Calculated properties

## hexagonal ScPt2Be3 (space group P6/mmm, No. 191)
r2SCAN results
maximum local magnetic moment: 0.13 Bohr magnetons
magnetic polarization J: 0.06 T
abs(P(EF)): 25 %
energy of the lowest non-ferromagnetic order relative to the ferromagnetic state: 15 meV per magnetic atom

## monoclinic Hf3Ta7C6 (space group Pm, No. 6)
r2SCAN results
shear modulus μ: 157 GPa
E-modulus: 390 GPa

## orthorhombic ZnAlSbTe (space group Pmn2_1, No. 31)
r²SCAN+rVV10 results
atomic volume: 28.6 Å3/atom

## LaGa2AlN4 (space group P3121)
r2SCAN results
ρ: 5.88 g/cm3
decomposition energy ΔEd (compound minus competing phases): 96 meV atom⁻¹
cohesive energy: 5.08 eV atom⁻¹

## tetragonal BaSF (space group P4/nmm, No. 129), (210) face
r2SCAN results
remark: perhaps lowered by a distortion
specific surface energy: 0.01 J/m2

## hexagonal zinc telluride (space group P6_3mc, No. 186)
HSEsol results
atomic volume: 28.0 Å3/atom
experiment: volume 27.59 Å³/atom (diffraction)

## trigonal Li2MgCrRe2B6P12 (space group P31m, No. 157)
Boltzmann equation in r²SCAN results
relative coherence contribution to the lattice thermal conductivity at 300 K (BTE, r2SCAN): 4.77 %
r2SCAN anisotropy ratio (max/min) of the lattice thermal conductivity κL at 300 K: 7.8
average frequency-normalised phonon broadening at 300 K at the r2SCAN level: 0.6 %

## monoclinic nitrosyl hexafluorophosphate (space group Cc, No. 9)
r²SCAN+rVV10 results
magnetic moment per atom: 0.00 Bohr magnetons per atom